First-principles data

[PBE] GdYO3 (P3m1): net magnetization = 1.40 Bohr magnetons per atom
[r2SCAN] AlGaPSb (Pm), 1 + 1 superlattice: theoretical VBM–CBM gap = 0.00 eV
[mBJ] Al2SbAs (P-4m2), 2 + 2 superlattice: harmonic mean of the directional hole effective masses = 0.263 m0
[PET-OMat-S (machine-learned potential)] Mn6AgZnCN (P4mm), 1 + 1 superlattice: enthalpy of formation = -0.11 eV/atom
[PBE] ordered Sn0.5Ge0.5 (R-3m): theoretical VBM–CBM gap = 0.00 eV
[LDA] WS2, isolated sheet, two layers, parallel, S over S: theoretical VBM–CBM gap = 1.73 eV
[PBEsol] Li4ZnFeO4 (P-3m1), 2 + 2 superlattice: volume per atom = 8.6 Å³/atom
[PET-OMat-S+D3(BJ) (machine-learned potential)] InAlO3, isolated sheet, two layers, turned 180°, O over O: interlayer binding energy of the bilayer = 0.216 J m⁻²
[rev-vdW-DF2] WMoS4 (P-6m2): theoretical VBM–CBM gap = 0.88 eV [measured: WMoS4 (alloy, P63/mmc): band gap = 1.4 eV (photoluminescence at ambient conditions)]
[PBE+D3(BJ)] ordered Hg0.5Zn0.5S0.5Se0.5 (R3m): enthalpy of formation = -0.45 eV/atom
[optB88-vdW] ordered In0.5Ga0.5O, isolated sheet, two layers, turned 180°, O over O (remark: doubtful: the smearing may have much effect on the result): theoretical VBM–CBM gap = 0.26 eV
[PBEsol] Mo2As2O (R-3m): density of electronic states g(E) within roughly 0.4 eV on either side of the Fermi level = 0.706 states/eV per atom
[PBEsol] Ag2CuAuPd2Sn2 (Pm), 1 + 1 superlattice: mean separation ⟨d⟩ between copper and its 12 closest neighbors = 2.855 Å, mean separation ⟨d⟩ between gold and its 12 closest neighbors = 2.918 Å
[PW91] FeCoPtNi (Pmmm): density of electronic states g(E) within roughly 0.4 eV on either side of the Fermi level = 0.805 states/eV per atom, spin polarization P close to the Fermi level = -37.81 %, maximum atom-resolved spin moment = 2.878 μ_B
[rev-vdW-DF2] WSe2, isolated sheet, two layers, parallel, Se over Se: interlayer binding energy of the bilayer = 0.222 J m⁻²
[PBE] ordered Sn0.5Ge0.5C (P63mc): ρ_calc = 6.240 g cm⁻³, average nearest-neighbor distance = 2.045 Å, unit-cell parameter a = 3.428 Å, c-axis lattice parameter = 11.26 Å, mean separation ⟨d⟩ between germanium and its 4 closest neighbors = 2.055 Å